We ran revPBE on monoclinic Pt<sub>2</sub>AuAg (space group P2/m) and found that its energy of formation is 0.0 eV per atom.
We ran PBE on orthorhombic CoCu<sub>3</sub> (space group Cmmm) ((001) biaxial strain, ε = -1.5%) (remark: doubtful: the average over energy may be far from the value at the Fermi level itself, and can even change the other way) and found that its density of states within about 0.2 eV of the Fermi level is 0.699 states/eV per atom and its spin polarisation near the Fermi level is -50.58 %.
We ran PBE on trigonal ScAl<sub>4</sub>BN<sub>6</sub> (space group P3m1) (fixed GaAl<sub>4</sub>BN<sub>6</sub> cell) and found that its hole mass (harmonic mean over directions) is 1.076 m_e.
When rhombohedral VWCN (space group R3m) (+1% uniaxial strain parallel to [0001]) is calculated with SevenNet-0 (machine-learned potential), the volume is 10 Å³ per atom.
When rhombohedral Cd<sub>5</sub>SSe<sub>4</sub> (space group R3m) ((001) biaxial strain, ε = +2%) is calculated with PBE, the mean electron mass is 0.07 electron masses.
When tetragonal KNa<sub>2</sub>SbI<sub>6</sub> (space group P4/m) is calculated with PBE, the volume is 47 Å³ per atom.
We ran BLYP on Nb2CrSe4 (space group C2/m) (remark: doubtful) and found that its density of states within about 0.2 eV of the Fermi level is 1.069 states/eV per atom.
When tetragonal Pb<sub>2</sub>SbF (space group P4/mmm) is calculated with RPBE, the density of states within about 0.2 eV of the Fermi level is 0.284 states/eV per atom, the mean Fermi velocity is 5.037 10⁵ m/s, the shear modulus (Hill average) is 19.39 GPa, the Young's modulus (Hill average) is 50.20 GPa, the elastic constant C11 is 81.11 GPa and the elastic constant C12 is 38.85 GPa.
We ran PBEsol on monoclinic TiGe<sub>2</sub>O<sub>6</sub> (space group C2) (remark: without LO-TO splitting) and found that its top optical phonon is 944 cm⁻¹.
We ran rVV10 on trigonal GeBi<sub>3</sub>InTe<sub>7</sub> (space group P3m1) (pressurized to 2 GPa) (remark: doubtful: the gap is so narrow that the bands may be crossed or inverted) and found that its computed band gap is 0.1 eV.
We ran LDA on monoclinic MgSnGe<sub>2</sub>O<sub>4</sub> (space group Cm) and found that its volume is 13 Å³ per atom.
When cubic KLaHfNbO<sub>6</sub> (space group F-43m) (pressurized to 4.5 GPa) is calculated with TPSS, the density of states within about 0.2 eV of the Fermi level is 0.236 states/eV per atom.
We ran SCAN on hexagonal TaWS<sub>4</sub> (space group P-6m2) (remark: doubtful: it includes the strain energy of another functional's geometry) and found that its energy of formation is -1.0 eV per atom.
We ran PBE on tetragonal Hf<sub>2</sub>Pd (space group I4/mmm) and found that its density of states within about 0.2 eV of the Fermi level is 0.642 states/eV per atom, its mean Fermi velocity is 4.540 10⁵ m/s, its Drude plasma energy (mean over directions) is 4.582 eV, its Drude plasma energy (in the basal plane) is 4.625 eV, its Drude plasma energy (along c) is 4.496 eV and its resistivity times mean free path, ρλ (mean over directions) is 12.35 10⁻¹⁶ Ω m².
We ran LDA on rhombohedral NaBiZr<sub>2</sub>O<sub>6</sub> (space group R3) ((10-10) biaxial strain, ε = +2%) and found that its computed band gap is 3.4 eV.
When tetragonal In<sub>3</sub>P<sub>2</sub>As (space group I-4m2) is calculated with PBE, the energy of formation is -0.2 eV per atom.
When trigonal CdZnS<sub>2</sub> (space group P3m1) (-2.4% uniaxial strain parallel to [1-100]) is calculated with HSE06@PBE, the computed smallest direct gap is 2.377 eV.
When InSe (R3m) is measured, the C33 is 36 GPa. We ran vdW-DF-cx on gamma-InSe (space group R3m) and found that its elastic constant C33 is 35.01 GPa, its elastic constant C44 is 10.39 GPa and its Poisson's ratio (Hill average) is 0.276.
When rhombohedral PbZnSTe (space group R3m) is calculated with r2SCAN, the energy of formation is -0.5 eV per atom.
We ran PBE+rVV10L on a sheet of WMoTe4 (-1.2% biaxial strain in its plane) and found that its computed smallest direct gap is 1.214 eV.
Experiment gives Si (Fd-3m) a volume of 20.02 Å³/atom (diffraction). When Si is calculated with SCAN, the volume is 20 Å³ per atom.
We ran WC on hexagonal WNbCN (space group P-6m2) (fixed HfNbCN cell) and found that its density of states within about 0.2 eV of the Fermi level is 0.499 states/eV per atom and its mean Fermi velocity is 4.563 10⁵ m/s.
Experimentally, Pd3Fe (Pm-3m) has a saturation moment per atom of 1.09 μB (experimental moment per formula unit). We ran r2SCAN on L12 Pd3Fe (space group Pm-3m) and found that its net moment is 1.1 μB per atom.
When monoclinic Ga<sub>5</sub>Al<sub>3</sub>N<sub>8</sub> (space group Cm) (ordering with Cm symmetry, 50% of pairs unlike) is calculated with HSE06@PBE, the computed smallest direct gap is 3.990 eV.